Q: What does r²SCAN+rVV10 give for Cs2HgIBr3 in P21/m?
A: The conduction-band effective mass at 9° from the c axis is 0.50 mₑ, the b-axis electron effective mass is 0.52 mₑ and the electron eff. mass (9° off the (100) normal) is 0.84 mₑ.

Q: What does r2SCAN give for C36 NbZn2?
A: The single-crystal elastic constant C11 is 282 GPa, the single-crystal elastic constant C12 is 86.7 GPa, the single-crystal elastic constant C13 is 96.0 GPa, the single-crystal elastic constant C33 is 282 GPa and the single-crystal elastic constant C44 is 95.3 GPa.

Task: estimate the r2SCAN result for TaNiB in Cmcm.
Answer: average imaginary part of the interband relative permittivity (800–2500 nm) 31

Q: What does r2SCAN give for Ti10Sb6P in P-31m?
A: The average net Bader charge per Ti atom is 1.11 e, the average net Bader charge per Sb atom is -1.56 e and the average net Bader charge per P atom is -1.74 e.

Task: estimate the r2SCAN result for UFe6Ga6 in Immm.
Answer: absolute value of the spin moment μS at the U site (SOC included) 2.09 μ_B and total spin mag. moment incl. SO coupling 11.94 μB per formula unit

Q: What does r2SCAN give for LuCu3Al2 in Cmmm?
A: The unscreened intraband plasma energy is 5.85 eV, the lowest-energy plasmon is 15.23 eV, the plasmonic figure of merit −ε′/ε″ at 633 nm is 0.19, the solar absorptance at zero transmittance is 38 %, the visible light transmission (VLT) through a 10 nm film is 33 % and the spectral extent of optical hyperbolicity is 0.00 eV.

Task: estimate the r2SCAN result for La2Au4GaGe3 in P-4m2.
Answer: magnitude of the Ga quadrupole coupling constant 26.6 MHz and frequency of the uppermost Ga NQR line 13.3 MHz

Q: What does r2SCAN give for TaFe4Ir in F-43m?
A: The Ta 5d electron count per atom (filled states) is 4.1, the occupied Ta 5d band centre relative to EF is -2.93 eV, the Fe 3d electron count per atom (filled states) is 6.7, the occupied Fe 3d band centre relative to EF is -2.72 eV, the Ir 5d electron count per atom (filled states) is 8.0 and the occupied Ir 5d band centre relative to EF is -3.23 eV.

Task: estimate the r2SCAN result for Sr3Ag2Au4 in C2/m.
Answer: V/N 25.4 A^3/atom

Q: What does r2SCAN give for Nb5CrRu10B4 in P4/m?
A: The magnitude of the B quadrupole coupling constant is 0.121 MHz and the frequency of the uppermost B NQR line is 0.069 MHz.

Task: estimate the r²SCAN+rVV10 result for WSe2 in P63mc.
Answer: hole effective mass in the ab plane 0.84 mₑ and c-axis hole effective mass 0.85 mₑ
Experimentally, WSe2 (1H monolayer, P63/mmc) has a hole mass of 0.42 m_e (monolayer, doped, scanning SET compressibility) and a hole mass of 0.4 m_e (monolayer, doped, scanning SET compressibility).

Q: What does r2SCAN give for Y2PdAuGa4 in Amm2?
A: The Re εr at 633 nm wavelength is 0.83 and the imaginary part of the dielectric function at 633 nm is 21.

Task: estimate the r²SCAN+rVV10 shifted to the HSE06 gap result for Ge3As2P in C2/m.
Answer: calculated blueshift of the absorption onset from the bandgap 0.40 eV, photon energy at which the direct absorption coefficient reaches 10 μm⁻¹ 2.31 eV, α_direct at λ = 589 nm 7.5 per μm and theoretical maximum power conversion efficiency of a 0.5 μm thick solar cell from direct absorption 23.5 %

Task: estimate the r2SCAN result for RuIr in Pmmn.
Answer: volume-normalised absorption cross-section of a small spherical particle in water over 400–700 nm 6.1 μm²/μm³ and volume-normalised absorption cross-section of a small spherical particle in water over 700–1350 nm 3.0 μm²/μm³

Q: What does r2SCAN give for Mg3Rh5Si2 in P4/mbm?
A: The DOS(EF) is 0.31 per eV per atom.

Task: estimate the r2SCAN result for Mg3Pt5 in Pbam.
Answer: V/N 15.3 A^3/atom

Q: What does r2SCAN give for Ni2VSe4 in C2/m?
A: The plasma frequency is 1.95 eV, the rms Fermi velocity ⟨v_F²⟩^(1/2) is 2.80 ×10⁵ m/s, the ρ0 × λ is 39.6 ×10⁻¹⁶ Ω m², the minimum plasma energy ħω_p is 1.24 eV, the maximum plasma frequency is 2.70 eV and the ρλ along the most favorable axis is 21.6 ×10⁻¹⁶ Ω m².

Task: estimate the r2SCAN result for Ta2V3Mn in P6_3/mmc.
Answer: closest V–Mn contact distance 2.45 Å and closest Ta–V contact distance 2.83 Å

Task: estimate the r2SCAN result for Rb3Ca2PaO6 in C2/m.
Answer: bandgap (r2SCAN, SOC not included) 3.82 eV

Task: estimate the r2SCAN result for InAlMoO6 in P4_2nm.
Answer: Mo 4d electron count per atom (filled states) 3.3, DOS-weighted average of E − E_VBM over occupied Mo 4d states -4.81 eV, O 2p electron count per atom (filled states) 4.9 and DOS-weighted average of E − E_VBM over occupied O 2p states -2.92 eV

Task: estimate the r2SCAN result for Li2RhH4 in I4/mmm.
Answer: imaginary part of the dielectric constant due to interband transitions at 0.5 eV 0.00, imaginary part of the dielectric constant due to interband transitions at 0.75 eV 0.00, imaginary part of the dielectric constant due to interband transitions at 1 eV 0.00, imaginary part of the dielectric constant due to interband transitions at 1.25 eV 0.03, imaginary part of the dielectric constant due to interband transitions at 1.5 eV 1.0 and imaginary part of the dielectric constant due to interband transitions at 2 eV 9.8

Task: estimate the r²SCAN+rVV10 result for Ba2AuP in R-3m.
Answer: K/μ 1.92, longitudinal elastic wave velocity (vl) 2.97 km s⁻¹, transverse wave speed cT 1.65 km s⁻¹, average elastic wave velocity vm 1.83 km s⁻¹, Debye temperature (ΘD) 166 K and κL,min 0.32 W m⁻¹ K⁻¹

Task: estimate the r2SCAN result for Ba4Ru2WO12 in R3m.
Answer: B0 114 GPa

Task: estimate the r²SCAN+rVV10 shifted to the HSE06 gap result for Ba2MnS3 in Cmcm.
Answer: index of refraction for a-polarized light (589 nm) 2.33, refractive index at 589 nm for light polarized along b 2.23 and refractive index along the c axis at 589 nm 2.28

Q: What does r²SCAN+U give for Ca5Mn4O9 in Cm?
A: The B0 is 131 GPa.

Q: What does r2SCAN give for Hf4Ti3Nb in Pmm2?
A: The smallest titanium–titanium separation d_min is 2.73 Å, the closest Ti–Nb contact distance is 2.78 Å, the closest Hf–Ti contact distance is 2.91 Å and the closest Hf–Nb contact distance is 2.92 Å.

Task: estimate the r²SCAN+rVV10 result for Ba2SrB2S6 in C2/m.
Answer: V/N 24.8 A^3/atom

Task: estimate the r²SCAN+rVV10 result for KCd4As3 in R-3m.
Answer: K/μ 1.86, longitudinal elastic wave velocity (vl) 3.52 km s⁻¹, transverse wave speed cT 1.97 km s⁻¹, average elastic wave velocity vm 2.19 km s⁻¹, Debye temperature (ΘD) 221 K and κL,min 0.47 W m⁻¹ K⁻¹

Q: What does r2SCAN give for Sc2CoPt9 in P4/mmm?
A: The mean Bader basin volume V_Bader of Sc is 9.0 Å3, the mean Bader basin volume V_Bader of Co is 9.9 Å3 and the mean Bader basin volume V_Bader of Pt is 17.4 Å3.

Task: estimate the r2SCAN result for Rh4GaSb in Cmcm.
Answer: V/N 14.8 A^3/atom

Q: What does r2SCAN give for Zr6MoRh in I4/mmm?
A: The Zr 4d contribution to N(EF) in states per eV per Zr atom is 0.93, the Mo 4d contribution to N(EF) in states per eV per Mo atom is 0.95 and the Rh 4d contribution to N(EF) in states per eV per Rh atom is 0.51.

Q: What does r²SCAN+rVV10 give for kermesite (antimony oxysulfide)?
A: The calculated V(∂Eg^dir/∂V) is 1.17 eV and the bulk modulus of elasticity is 23.2 GPa.